With r2SCAN, we obtain for tetragonal Ba2AgCuTe2F2 (P-4m2, #115) a directionally averaged hole effective mass (harmonic mean) of 0.591 m0.

Calculations on trigonal ZrSn3S7Se (P3m1, #156) with r2SCAN+rVV10 yield an E_f of -0.89 eV atom⁻¹.

Calculations on monoclinic AlBiO2 (C2/m, #12) with HSE06 yield a density of states N(E) averaged over approximately E_F ± 0.4 eV of 0.133 states/eV per atom.

With HSE06, we obtain for ε-iron monosilicide (P2_13, #198) (remark: without LO-TO splitting) a highest-frequency Γ mode without LO–TO splitting of 493 1/cm. Measurements on it find a highest zone-centre phonon of 436 cm⁻¹ (cubic B20, Raman scattering).

With PBEsol, we obtain for rhombohedral AlScIn2N4 (R-3m, #166) an ε(0) of 38.1.

Calculations on cubic TaW (Fd-3m, #227) with LDA (VWN) yield a density of states N(E) averaged over approximately E_F ± 0.2 eV of 0.713 states/eV per atom and a ⟨v_F⟩ of 6.776 10⁵ m/s.

Calculations on cubic TiVCr4 (F-43m, #216) with HSE06 yield a bulk modulus of 248 GPa.

With LMBJ, we obtain for monoclinic ZnIn2GeN4 (Pm, #6) a computed E_g^dir of 0.867 eV.

With MACE-MPA-0 (machine-learned potential), we obtain for monoclinic Cd2ScPd2 (C2/m, #12) (remark: doubtful: the cell is unstable against strain in DFT) a Hill shear modulus of 18.19 GPa, a VRH-averaged elastic modulus E of 50.89 GPa, a ν_H of 0.399, a longitudinal acoustic velocity (polycrystalline average) of 3.528 km/s, a transverse elastic wave velocity in the polycrystal of 1.448 km/s and a Debye characteristic temperature from elastic data of 184.6 K.

Calculations on TiGe3O8 (P-4m2) with GW (G₀W₀@r2SCAN) yield a computed band gap E_g of 6.96 eV.

With PBEsol, we obtain for wurtzite cadmium oxide a minimum optical phonon frequency ω_min at the Γ point (imaginary modes negative) of 54.72 1/cm, a lattice thermal conductivity at 300 K, averaged over x, y and z of 13.92 W/mK, a phonon thermal conductivity perpendicular to the c-axis at 300 K of 12.25 W/mK, a c-axis lattice thermal conductivity at 300 K of 17.25 W/mK and a lattice thermal conductivity (κ_xx + κ_yy + κ_zz)/3 at 300 K with one isotope per element of 14.43 W/mK.

With HSE06, we obtain for tetragonal Li2InGaO4 (I-4, #82) a volume per atom of 11.8 Å3/atom.

With r2SCAN, we obtain for bixbyite indium oxide ((111)-plane biaxial strain: -1.5%) a ΔE vs. the undeformed cell of 4.933 meV atom⁻¹ and an average of the two in-plane principal stresses (tension taken as positive) of -4.070 GPa.

Calculations on monoclinic BiIn2SbTe6 (Cm, #8) (shear strain of +6.75% between the [100] and [010] directions) with r2SCAN+D3(BJ) (remark: doubtful: the k-mesh, or the interpolation on it, may be too coarse) yield a density of states N(E) averaged over approximately E_F ± 0.2 eV of 0.071 states/eV per atom.

Calculations on monoclinic RbTlTeSe4 (Cm, #8) with PBEsol yield a volume per atom of 29.6 Å3/atom.

With r2SCAN-L, we obtain for orthorhombic LaPd4Pt (Cmmm, #65) (remark: doubtful: it includes the strain energy of another functional's geometry) an E_f of -0.63 eV atom⁻¹.

Calculations on hexagonal yttrium disilicide (YSi2) (P6/mmm, #191) with PBEsol yield a density of states N(E) averaged over approximately E_F ± 0.2 eV of 0.618 states/eV per atom and a ⟨v_F⟩ of 6.536 10⁵ m/s.

Calculations on orthorhombic AgCu2AsSe4 (Pmn2_1, #31) with PBEsol yield a crystallographic density D_x of 5.863 g/cm3, a mean nearest-neighbour distance of 2.394 Å, a lattice constant a of 8.043 Å, a lattice constant b of 6.752 Å, a c of 6.528 Å and an average nearest-neighbor distance at the 4-coordinate Se site of 2.440 Å.

With BLYP, we obtain for orthorhombic BeCdSe2 (Pmn2_1, #31) a computed band gap E_g of 1.23 eV.

With vdW-DF3-opt1, we obtain for orthorhombic Sr2BeAs2 (Cmc2_1, #36) an E_f of -0.95 eV atom⁻¹.

With PBEsol+DMFT, we obtain for ZrTiTa2Si2 (I4mm) a largest paramagnetic-state d-shell local moment at long times of 0.093 Bohr magnetons, a maximum equal-time d-shell moment of 1.613 Bohr magnetons and a m*/m_band of 1.052.

Calculations on rhombohedral H4SnNCl3 (R3, #146) (at 4.5 GPa) with r2SCAN+D3(BJ) yield a minimum optical phonon frequency ω_min at the Γ point (imaginary modes negative) of 35.79 1/cm.

Calculations on orthorhombic Ca6Mg3AgAu2 (Cmmm, #65) with PET-OMAD-S (machine-learned potential) yield a Hill shear modulus of 17.28 GPa, a VRH-averaged elastic modulus E of 44.45 GPa, a maximum zone-centre vibrational frequency of the computational cell of 197.5 1/cm, an alloy formation enthalpy from the P4/mmm parent compounds Ca2MgAu and Ca2MgAg of -1.887 meV atom⁻¹, a ν_H of 0.286 and a longitudinal acoustic velocity (polycrystalline average) of 3.670 km/s.

With SCAN+rVV10, we obtain for tetragonal HfZn2Ge (P4/mmm, #123) a volume per atom of 15.6 Å3/atom.

With SG4, we obtain for CuInGe2O6 (R3) a density of states N(E) averaged over approximately E_F ± 0.4 eV of 0.679 states/eV per atom.

Calculations on rhombohedral ordered MgSe0.5Te0.5 (R-3m, #166) (at 1 GPa) with LDA yield a volume per atom of 21.9 Å3/atom.

Calculations on cubic Ra2LaMoO6 (Fm-3m, #225) ((001)-plane biaxial strain: -1%) with r2SCAN yield a density of states N(E) averaged over approximately E_F ± 0.2 eV of 0.406 states/eV per atom, a ΔE vs. the undeformed cell of 3.001 meV atom⁻¹ and an average of the two in-plane principal stresses (tension taken as positive) of -3.008 GPa.

With PBEsol, we obtain for trigonal Mg2ZnP2 (P3m1, #156) (remark: without LO-TO splitting) a highest-frequency Γ mode without LO–TO splitting of 359 1/cm.

Calculations on NiAs-type magnesium selenide (P6_3/mmc, #194) with AFQMC yield a cohesion energy of 3.596 eV atom⁻¹. Experimentally, MgSe (phase not stated) has a cohesive energy of 662 kJ/mol (heats of formation).

With PBEsol, we obtain for orthorhombic Ta3Pd (Cmmm, #65) a ν_H of 0.359, a longitudinal acoustic velocity (polycrystalline average) of 4.338 km/s, a transverse elastic wave velocity in the polycrystal of 2.034 km/s and a Debye characteristic temperature from elastic data of 266.3 K.

Calculations on cubic Ti3TaC (Pm-3m, #221) with r2SCAN+D3(BJ)+SOC yield a volume per atom of 14.7 Å3/atom.

Calculations on cubic TiRhAs (F-43m, #216) with M08-HX yield a computed band gap E_g of 3.47 eV.